1. Cr3Si (Pm-3n): revPBE+D3 lattice parameter a 4.447 Å [observed: a = 4.558 Å (cubic)]
2. NaCl-type thulium arsenide: PBE+D3 lattice parameter a 5.669 Å [observed: a = 5.711 Å (NaCl type)]
3. osmium diselenide (No. 205): r2SCAN+D3 lattice parameter a 5.951 Å [observed: a = 5.93 Å (C2 (pyrite type))]
4. LaV₂Al₂₀ (No. 227): HSEsol lattice parameter a 14.437 Å [observed: a = 14.623 Å (293 K, diffraction)]
5. KOs2O6 (Fd-3m): r2SCANh lattice parameter a 10.062 Å [observed: a = 10.107 Å]
6. CdI2-type titanium dichloride: r2SCAN (remark: it relaxed far from the starting structure) lattice parameter a 3.691 Å, unit-cell parameter c 12.632 Å [observed: a = 3.561, c = 5.875 Å]
7. Na₂In₂SiS₆ (No. 9): BLYP lattice parameter a 12.448 Å, b-axis lattice constant 8.093 Å, unit-cell parameter c 12.743 Å, β 108.29 deg
8. KInS₂ (No. 15): vdW-DF-cx lattice parameter a 10.992 Å, b-axis lattice constant 10.994 Å, unit-cell parameter c 15.057 Å, β 100.61 deg
9. cubic magnesium germanide: B3LYP lattice parameter a 6.408 Å [observed: a = 6.38 Å (300 K)]
10. La3CuO2S3 (Pnma): optB86b-vdW lattice parameter a 13.979 Å, b-axis lattice constant 3.917 Å, unit-cell parameter c 12.440 Å [observed: a = 14.032, b = 3.934, c = 12.521 Å (diffraction, on the paper's own axes)]
11. rock-salt lithium bromide (No. 225): r2SCAN+rVV10 lattice parameter a 5.438 Å [observed: a = 5.5 Å (rock-salt, powder X-ray diffraction)]
12. orthorhombic cesium lead tribromide (No. 62): r2SCAN lattice parameter a 8.457 Å, b-axis lattice constant 11.810 Å, unit-cell parameter c 8.120 Å [observed: a = 8.261 Å (powder XRD, on the paper's own axes)]
13. alpha-beryllium sulphate: PBE lattice parameter a 4.609 Å, unit-cell parameter c 6.978 Å [observed: a = 4.49, c = 6.9 Å (diffraction)]
14. cubic perovskite calcium zirconium oxide: vdW-DF3-opt2 lattice parameter a 4.111 Å [observed: a = 4.02 Å (diffraction)]
15. monoclinic dicopper tin trisulfide: PBE0 lattice parameter a 6.674 Å, b-axis lattice constant 11.574 Å, unit-cell parameter c 6.690 Å, β 109.43 deg [observed: a = 6.653, b = 11.537, c = 6.665 Å (single crystal, single-crystal X-ray diffraction, on the paper's own axes)]
16. Tl-2212 (Tl2212): LDA lattice parameter a 3.763 Å, unit-cell parameter c 29.444 Å [observed: a = 3.855, c = 29.318 Å (single crystal, single-crystal X-ray diffraction)]
17. NaGe3P3 (Pmc21): HSE06+D3 lattice parameter a 3.582 Å, b-axis lattice constant 8.120 Å, unit-cell parameter c 10.164 Å [observed: a = 3.628, b = 8.407, c = 10.332 Å (93 K, diffraction, on the paper's own axes)]
18. CsTa₃O₆(SeO₃)₂ (No. 164): r2SCAN+D3 lattice parameter a 5.542 Å, unit-cell parameter c 10.470 Å [observed: a = 5.515, c = 10.571 Å (293 K, diffraction)]
19. srebrodolskite (dicalcium ferrite): HSE06 lattice parameter a 5.442 Å, b-axis lattice constant 14.685 Å, unit-cell parameter c 5.588 Å [observed: a = 5.39, b = 14.68, c = 5.64 Å (diffraction, on the paper's own axes)]
20. Cs₂HgSe₂ (No. 55): vdW-DF-cx lattice parameter a 8.210 Å, b-axis lattice constant 10.253 Å, unit-cell parameter c 4.724 Å [observed: a = 8.185, b = 10.33, c = 4.711 Å (single crystal, 100 K, single-crystal X-ray diffraction, on the paper's own axes)]
21. Ni3Ti-type TiPd₃: PBE+D3 lattice parameter a 5.478 Å, unit-cell parameter c 8.944 Å [observed: a = 5.489, c = 8.964 Å]
22. half-Heusler TiNiSb: PBE+U lattice parameter a 5.955 Å [observed: a = 5.878 Å (diffraction)]
23. chrome carbide (No. 62): PBE lattice parameter a 5.480 Å, b-axis lattice constant 2.788 Å, unit-cell parameter c 11.461 Å [observed: a = 5.533, b = 2.829, c = 11.472 Å (diffraction, on the paper's own axes)]
24. calcium pyrotantalate (No. 5): r2SCAN lattice parameter a 12.717 Å, b-axis lattice constant 7.377 Å, unit-cell parameter c 42.514 Å, β 95.70 deg